Calculated properties

ordered Mg0.5Zn0.5Lu in Fm-3m
functional: optB86b-vdW
mean atomic volume: 22.6 A^3/atom

LiRuF6 in P312, +1% biaxial strain in the (11-20) plane
functional: HSE06 hybrid DFT
mean atomic volume: 12.5 A^3/atom

La2Ag2Al in Immm
functional: GGA-PBEsol
mean atomic volume: 24.6 A^3/atom

BaMgPd2Zn2 in P-3m1, +0.5% biaxial strain in the (11-20) plane
functional: GGA-PBEsol
mean atomic volume: 20.9 A^3/atom

ordered Hg0.8Zn0.2S0.8Te0.2 in Imm2
functional: BEEF-vdW
mean atomic volume: 28.1 A^3/atom

LaYCu2O4 in P-3m1
functional: GGA-PBEsol
mean atomic volume: 16.4 A^3/atom

ordered Ba0.8Sr0.2Te in R-3m, +1.2% uniaxial strain along [0001]
functional: SevenNet-0 (machine-learned potential)
mean atomic volume: 42.8 A^3/atom

SBr in Aea2, at 4 GPa
functional: HSE06+D3
mean atomic volume: 24.1 A^3/atom
lab value: SBr (Aea2) at ambient pressure: volume 30.02 Å³/atom (diffraction)

K2MgH3F in Immm, +1% biaxial strain in the (001) plane
functional: DFT-LDA
mean atomic volume: 14.6 A^3/atom

MoPd2Au2 in P-3m1
functional: SevenNet-l3i5 (machine-learned potential)
mean atomic volume: 16.5 A^3/atom

TiGeO4 in I-4m2, -2.4% biaxial strain in the (110) plane
functional: SevenNet-l3i5 (machine-learned potential)
mean atomic volume: 11.1 A^3/atom

AgIn5S4Se4 in P-42m
functional: HSE06 hybrid DFT
mean atomic volume: 28.0 A^3/atom

Cu2HgSiSeTe3 in Cm
functional: DFT-LDA
mean atomic volume: 25.6 A^3/atom

NiPtF6 in R-3
functional: GGA-PBEsol
mean atomic volume: 11.9 A^3/atom
lab value: volume 12.00 Å³/atom (diffraction)

Y2PtN2 in I4/mmm
functional: GGA-PBEsol
mean atomic volume: 14.7 A^3/atom

Ni2AuZn3 in P4/mmm
functional: r2SCAN meta-GGA
mean atomic volume: 13.0 A^3/atom

AgSe in C2/m
functional: PET-OMat-S (machine-learned potential)
mean atomic volume: 22.9 A^3/atom

rhombohedral KNbO3, +1% biaxial strain in the (10-10) plane
functional: GGA-PBEsol
mean atomic volume: 13.0 A^3/atom
lab value: unstrained KNbO3 (P4mm): volume 12.98 Å³/atom (diffraction)

ordered Ga0.2Sc0.4In0.4N in C2/m
functional: PET-OMAD-S (machine-learned potential)
mean atomic volume: 11.4 A^3/atom

Pd8Te in I4/mmm, +1% uniaxial strain along [001]
functional: GGA-PBEsol
mean atomic volume: 15.2 A^3/atom

wolframite-type MgWO4
functional: PET-OMAD-S (machine-learned potential)
mean atomic volume: 11.0 A^3/atom
lab value: volume 10.98 Å³/atom (diffraction)

zircon-type ZrSiO4, -1% biaxial strain in the (110) plane
functional: GGA-PBEsol
mean atomic volume: 10.8 A^3/atom
lab value: unstrained ZrSiO4 (I41/amd): volume 10.86 Å³/atom (diffraction)

CdSnSe2 in P4/mmm
functional: GGA-PBEsol
mean atomic volume: 24.2 A^3/atom

AgCuHgSnS4 in I-4, +1.5% biaxial strain in the (100) plane
functional: vdW-DF2
mean atomic volume: 26.2 A^3/atom